Simulation summary

HfCoNiSi2 (I-4m2), uniaxial strain ε = -1% along [110] by PBEsol → density of states within about 0.2 eV of the Fermi level 0.733 states/eV per atom, energy relative to the unstrained cell 0.827 meV/atom, uniaxial stress, positive in tension -1.997 GPa
NaZnHBr2 (Pmmm) by PBEsol → mean electron mass 0.69 electron masses
Mg2Cd2I5Cl3, ultrathin sheet, under an in-plane biaxial strain of +1% by PBEsol → ionization potential 6.18 eV
GaAlNP (Pmm2), (001)-plane biaxial strain: +1% by PBE (remark: doubtful) → density of states within about 0.2 eV of the Fermi level 0.027 states/eV per atom
1T-platinum ditelluride, at 1.5 gigapascals by r2SCAN+rVV10 → density of states within about 0.2 eV of the Fermi level 0.383 states/eV per atom
In2AlN3 (Cmc21), -1.6% biaxial strain in the (100) plane by PBE → longest distance from In to its first shell of neighbours 2.182 Å, strain normal to the (100) plane 1.271 %
NaCrSSe (R3m) by PET-OMat-S (machine-learned potential) → shear modulus (Hill average) 31.12 GPa, Young's modulus (Hill average) 78.01 GPa, elastic constant C11 113.7 GPa, elastic constant C12 30.05 GPa, elastic constant C13 28.87 GPa, elastic constant C33 78.43 GPa
HfAu2 (I4/mmm) by PBEsol → energy of formation -0.63 eV per atom
Cu2GeO4 (I-42m) by SevenNet-l3i5 (machine-learned potential) (remark: doubtful: it relaxed to a cell whose proportions differ from the given one's by over 8%) → bulk modulus 83 GPa
RbCaInP2 (P-4m2) by PBEsol → volume 33.3 Å³ per atom
Sr2ZrTiO6 (Pmna) by vdW-DF2 → computed smallest direct gap 1.915 eV
Li2PdP2O7 (Imma) by PBE+U → volume 12.9 Å³ per atom [measured: volume 11.42 Å³/atom (diffraction)]
HfSi3C4 (P3m1) by GFN1-xTB (tight binding) (remark: doubtful) → mean electron mass 3.30 electron masses
gallium (Ga) (Cmce), uniaxial strain ε = -1.6% along [010] by MACE-MPA-0 (machine-learned potential) (remark: without LO-TO splitting) → top optical phonon 198 cm⁻¹ [measured: unstrained Ga (Cmce): highest zone-centre phonon 246 cm⁻¹ (Raman scattering)]
Ag3Pd3Sn2 (P-6m2) by r2SCAN → volume 17.3 Å³ per atom
niobium pentoxide (Nb2O5) (I4/mmm) by GW (G₀W₀@PBE) → computed smallest direct gap 2.194 eV [measured: Nb2O5 (orthorhombic, Pbam): band gap 3.5 eV]
LaPt2Si (R-3m), +2% uniaxial strain along [11-20] by BLYP → volume 21.9 Å³ per atom
Bi2FeAlO6 (C2/m) by TPSS (remark: doubtful) → net moment 0.24 μB per atom
Ta2Mo (P-3m1) by PBEsol → lowest optical phonon at the zone centre (negative if imaginary) 123.3 cm⁻¹
scandium aluminate (ScAlO3) (R3c), at 6 gigapascals by GW (G₀W₀@PBE) → computed smallest direct gap 7.535 eV
Ge4S2SeTe (Pm), Pm order with 44% unlike pairs by rev-vdW-DF2 → density 4.941 g/cm³, mean distance to the nearest neighbour 2.530 Å
MgGa2GeN4 (I-4), +1.5% biaxial strain in the (001) plane, other dimensions held by PET-OMat-S (machine-learned potential) (remark: without LO-TO splitting) → top optical phonon 638 cm⁻¹
MnRuCo2Sn2 (P-3m1) by PET-OMat-S (machine-learned potential) → elastic constant C44 56.59 GPa
rutile nickel fluoride (P42/mnm) by PET-OMat-S (machine-learned potential) → bulk modulus 109 GPa [measured: bulk modulus 120.71 GPa (rutile, 300 K, adiabatic, Hill average from single-crystal elastic constants, ultrasonic pulse)]
ordered MoS1.5Se0.5 (P3m1) by rVV10 → computed band gap 0.00 eV [measured: MoS1.5Se0.5 (alloy, P63/mmc): optical gap 1.79 eV (1 layer, photoluminescence)]
VCr2O6 (P42/mnm) by PET-OMat-S (machine-learned potential) → volume 10.2 Å³ per atom
SrPd2AsGe (I4mm) by r2SCAN → energy of formation -0.81 eV per atom
CoTi2O4 (Fd-3m) by MACE-MPA-0 (machine-learned potential) → bulk modulus 162 GPa
infinite-layer CaCuO2 by PBEsol → density 4.903 g/cm³, mean distance to the nearest neighbour 2.052 Å, lattice constant a 3.822 Å, lattice constant c 3.145 Å, mean distance from the Cu site to its 4 nearest neighbours 1.911 Å [measured: a = 3.85, c = 3.16 Å (tetragonal)]
strontium hafnate (SrHfO3) (Cmcm), uniaxial strain ε = -0.5% along [100] by PBE (remark: doubtful) → hole mass (harmonic mean over directions) 1.843 m_e
Ba3Bi2O6 (I4/mmm) by PBEsol → elastic constant C13 35.17 GPa, elastic constant C33 139.2 GPa, elastic constant C44 16.10 GPa, Poisson's ratio (Hill average) 0.315, longitudinal speed of sound in a polycrystal 4.066 km/s, transverse speed of sound in a polycrystal 2.115 km/s
gallium phosphide (GaP) (R-3m), (0001)-plane biaxial strain: +1.5% by GFN1-xTB (tight binding) → volume 24.1 Å³ per atom [measured: unstrained GaP (F-43m): volume 20.24 Å³/atom (diffraction)]